DFT results

3R-MoS2, uniaxial strain ε = +2.4% along [11-20] by r²SCAN+rVV10 => hole mass (harmonic mean over directions) 0.693 m_e, energy relative to the unstrained cell 6.351 meV/atom, uniaxial stress, positive in tension 4.666 GPa [experimental value: unstrained MoS2 (2H, P63/mmc): hole mass = 0.8 m_e (in the basal plane, 20 K, ARPES)]
Mo4SSe7 (space group P3m1, No. 156), biaxial ε∥ = -2%, (0001) plane by r²SCAN+D3(BJ) => hole mass (harmonic mean over directions) 1.404 m_e, energy relative to the unstrained cell 12.62 meV/atom, mean in-plane stress, positive in tension -5.027 GPa